r2SCAN meta-GGA run on Pb2O3 (space group No. 14) finished: lattice parameter along the a axis = 7.606 angstrom, unit-cell parameter b = 5.686 angstrom, unit-cell parameter c = 7.888 angstrom, unit-cell angle β = 112.97 °
DFT (PBEsol) run on rutile MgF2 (space group P42/mnm) finished: lattice parameter along the a axis = 4.639 angstrom, unit-cell parameter c = 3.063 angstrom; vs measured: a = 4.62 Å (tP6)
DFT-LDA run on GdSi (space group No. 62) finished: lattice parameter along the a axis = 7.851 angstrom, unit-cell parameter b = 3.793 angstrom, unit-cell parameter c = 5.644 angstrom; vs measured: a = 7.973, b = 3.858, c = 5.753 Å (diffraction, on the paper's own axes)
BEEF-vdW run on kagome metal CsTi3Bi5 finished: lattice parameter along the a axis = 5.862 angstrom, unit-cell parameter c = 10.003 angstrom